Simulation summary

At the MS-PBEl level, indium antimonate (InSbO4) [F-43m, No. 216] shows an average volume per atom of 30.1 Å^3/atom.

According to r2SCAN+rVV10, Al2B [P-3m1] has an average volume per atom of 12.5 Å^3/atom.

According to HSE06+D3(BJ), Ti2Pt2S3Se5 [Pm] (+0.75% uniaxial strain along [001]) has an average volume per atom of 19.5 Å^3/atom.

According to DFT-r2SCAN, Ag4HfY [Cmmm, No. 65] has an average volume per atom of 19.7 Å^3/atom.

At the PBEsol+D3 level, Al2InBP4 [R3m, No. 160] (at p = 16 GPa) shows an average volume per atom of 16.8 Å^3/atom.

According to PBEsol+U, AgCuIn2Se4 [I-4] (at 4 GPa) has an average volume per atom of 24.2 Å^3/atom.

At the DFT-PBEsol level, FeNbTa [Imma, No. 74] shows an average volume per atom of 15.2 Å^3/atom.

At the r2SCAN+SOC level, Li2AlIrO4 [P2/m] (-1% biaxial strain in the (100) plane) shows an average volume per atom of 8.8 Å^3/atom.

According to r2SCAN+rVV10, MgB2GeO6 [R-3, No. 148] (biaxial ε∥ = +3%, (11-20) plane) has an average volume per atom of 9.0 Å^3/atom.

According to DFT-PBEsol, Ti3ZnAl3Si2 [P-62m] has an average volume per atom of 14.8 Å^3/atom.

At the r2SCAN+rVV10 level, MoRe3Se2Te6 [P3m1, No. 156] shows an average volume per atom of 24.5 Å^3/atom.

Experimentally, TeO3 (R-3c) has a volume of 11.27 Å³/atom (diffraction). According to SOGGA11, TeO3 [Pnma] has an average volume per atom of 12.6 Å^3/atom.